Calculated properties

compound; space group; case; method; remark; result; measured
AlGaTe3; Cc; +1% biaxial strain in the (100) plane; PET-OMat-S (machine-learned potential); without LO-TO splitting; top optical phonon 321 cm⁻¹; -
tetragonal BaZrIr; P4/nmm; -; r2SCAN+SOC; -; energy of formation -0.56 eV per atom; -
trigonal VTi₂SiC₄; P3m1; -; WC; -; density of states within about 0.2 eV of the Fermi level 0.351 states/eV per atom; -
trigonal HfZr₂Se₃Te₃; P3m1; -; HSE06+D3(BJ); -; "density of states within about 0.2 eV of the Fermi level 0.152 states/eV per atom; shear modulus (Hill average) 29.88 GPa; Young's modulus (Hill average) 71.27 GPa; elastic constant C11 100.1 GPa; elastic constant C12 17.44 GPa; elastic constant C13 14.19 GPa"; -
cubic Ba₂AuP; Fm3̄m; -; TASK; -; mean electron mass 0.21 electron masses; -
trigonal ZrMo₂Se₈; P3̄m1; -; PET-OMAD-S+D3(BJ) (machine-learned potential); "doubtful: it relaxed to a cell whose proportions differ from the given one's by over 8%; without LO-TO splitting"; top optical phonon 366 cm⁻¹; -
orthorhombic ordered Sn₀.₅Ge₀.₂₅Si₀.₂₅; Pmm2; under 1 GPa; optB88-vdW; -; calculated band gap 0.00 eV; -
trigonal ordered MgSe₀.₅Te₀.₅; P3m1; -; PBE0; -; calculated smallest direct gap 3.284 eV; -
trigonal Ba₃TiZr₂O₉; P3̄m1; -; r2SCAN meta-GGA; -; calculated band gap 3.00 eV; -
hexagonal Sc₃ZnGa₃Ge₂; P6̄2m; -; r2SCAN meta-GGA; -; resistivity at 300 K 47.4 μΩ cm; -
VPtS3Se; P3m1; -; rVV10; -; energy of formation -0.62 eV per atom; -
triclinic Na₄H₄TeS₃; P1; -; DFT (PBEsol); doubtful; static permittivity 13.7; -
YInO3; Pna21; on the lattice of BiInO3; r2SCAN meta-GGA; -; "mean distance to the nearest neighbour 2.210 Å; mean distance from the Y site to its 6 nearest neighbours 2.366 Å"; -
monoclinic BiSBr; P2₁/m; -1.6% isotropic strain within the (100) plane; evGW@r2SCAN; -; calculated band gap 2.65 eV; unstrained BiSBr (Pnma): band gap = 1.95 eV (experimental value quoted from Springer Materials)
IrCuAl2; Fm-3m; -; optB88-vdW; -; "density of states within about 0.2 eV of the Fermi level 0.362 states/eV per atom; mean Fermi velocity 8.291 10⁵ m/s"; -
orthorhombic SnS₂; Ibam; -; MACE-MPA-0+D3(BJ) (machine-learned potential); -; volume 28.4 Å³ per atom; -
orthorhombic HgCu₂SiS₂Se₂; Fmm2; -; DFT (PBEsol); -; bulk modulus 75 GPa; -
monoclinic CdSnS₂; C2/m; -2.4% isotropic strain within the (001) plane; CHGNet 0.3.0 (machine-learned potential); -; "energy relative to the unstrained cell 3.084 meV/atom; mean in-plane stress, positive in tension -0.873 GPa"; -
rhombohedral Ni₅AuSn₆; R3̄; under 12 GPa; DFT (PBEsol); -; lowest optical phonon at the zone centre (negative if imaginary) 69.51 cm⁻¹; -
monoclinic PbCO₂Cl; C2/m; +2% equibiaxial strain in (010), other strain components zero; HSE06 hybrid DFT; -; calculated band gap 4.37 eV; -
TaAu3; P4/mmm; -; PBEsol+SOC; -; "density of states within about 0.2 eV of the Fermi level 0.541 states/eV per atom; mean Fermi velocity 6.491 10⁵ m/s"; -
Co2N; Pnnm; -; MS-PBEl; -; density of states within about 0.2 eV of the Fermi level 0.750 states/eV per atom; -
hexagonal Mn₃Ge; -; -; PET-OMat-S (machine-learned potential); -; lowest optical phonon at the zone centre (negative if imaginary) 104.5 cm⁻¹; -
YTiNO2; I212121; -; r2SCAN+D3(BJ)-ATM; -; "mean electronic relative permittivity 7.162; long-wavelength refractive index (mean over directions) 2.676"; -